DFT results

Q: What does RPBE give for a (001) slab of RbF (rubidium fluoride) (Fm$\bar{3}$m) (16.4 Å thin film)?
A: The E$_{vac}$ − E$_{VBM}$ is 5.5 eV.

In the lab, ZrO2 (monoclinic, P21/c) shows a smallest direct gap of 5.3 eV (electron energy loss spectroscopy).
Q: What does HSE06@PBE give for polar orthorhombic zirconia?
A: The calculated direct band gap is 6.022 eV.

Q: What does DFT-PBE give for Hf2Zr2CN3 (R3m) (remark: doubtful: it includes the strain energy of another functional's geometry)?
A: The E$_{form}$ is -1.7 eV/atom.

Task: estimate the DFT-PBE result for Ru$_{2}$Rh (001) (C2/c) (6.4 Å thin film).
Answer: work function Φ 5.2 eV

Q: What does DFT (LDA) give for MgCd4ZnSe6 (Pm)?
A: The directionally averaged hole effective mass (harmonic mean) is 0.206 m₀.

Q: What does DFT-PBEsol give for a neutral V$_{Al}$ center in RuCuAl$_{4}$ (P4/mmm) (24-atom simulation cell, with respect to the elemental phases)?
A: The formation enthalpy is 1.6 eV.

Task: estimate the PET-MAD-S 1.6 (machine-learned potential) result for rock-salt lead telluride (110) (Fm$\bar{3}$m) (11.4 Å thin film).
Answer: surface energy per unit area 0.4 J/m²

Q: What does WC give for a neutral V$_{N}$ center in cubic zirconium nitride (32-atom cell, Zr-rich growth conditions) (remark: doubtful: it includes the strain energy of another functional's geometry)?
A: The formation enthalpy is -0.4 eV.

When bulk PbS0.5Se0.5 (alloy, Fm-3m) is measured, the band gap is 0.33 eV (300 K).
Q: What does hybrid DFT (HSE06) give for Pb$_{2}$SSe (11$\bar{2}$0) (R$\bar{3}$m) (8.5 Å thin film)?
A: The calculated VBM–CBM gap is 1.8 eV.

As measured, bulk SiO2 (P42/mnm) has an optical gap of 8.75 eV (single crystal, 290 K, optical absorption threshold).
Q: What does HSE06@PBE give for a (001) slab of stishovite (silica) (P4$_{2}$/mnm) (4.0 Å thin film)?
A: The calculated VBM–CBM gap is 3.8 eV.

Task: estimate the PBE+D3 result for CsLiBr$_{2}$ (100) (P4/nmm) (15.7 Å thin film).
Answer: calculated VBM–CBM gap 4.2 eV

Task: estimate the DFT-PBE result for Cd$_{5}$SeTe$_{4}$ (R3m).
Answer: directionally averaged hole effective mass (harmonic mean) 0.168 m₀

Q: What does DFT-PBE give for a Hg$_{In}$ center in InAg$_{3}$O$_{2}$ (R$\bar{3}$m) (1-in-4 replacement)?
A: The lattice parameter a is 6.375 Å, the cell length c is 10.25 Å, the avg. dopant–NN distance (2 neighbors) is 2.776 Å and the ΔV$_{atom}$/V$_{atom}$ is -0.146 %.

Q: What does SevenNet-0 (machine-learned potential) give for Sn$_{3}$Si$_{15}$Ge$_{16}$Sb$_{2}$ (R3m) (long dopant–dopant distance)?
A: The defect–defect interaction energy (negative if attractive) is -0.073 eV.

Q: What does hybrid DFT (HSE06) give for the (010) surface of Ge3SSeTe (Cm) (8.0 Å film)?
A: The electron affinity χ is 3.9 eV.

Task: estimate the DFT-PBE result for chalcopyrite copper aluminum disulfide (110) (3.8 Å thin film).
Answer: average nearest-neighbour interatomic distance 2.226 Å, slab thickness between the outermost nuclei 2.703 Å and smallest interatomic separation 2.219 Å